- LiH (lithium hydride) (Fm3̄m), -1% uniaxial strain parallel to [111]: PET-MAD-S 1.6+D3(BJ) (machine-learned potential) volume 7.6 Å³ per atom; vs measured: unstrained LiH (Fm-3m): volume 8.16 Å³/atom (diffraction)
- MnHg₃ (P4/mmm): PBEsol calculated band gap 0.00 eV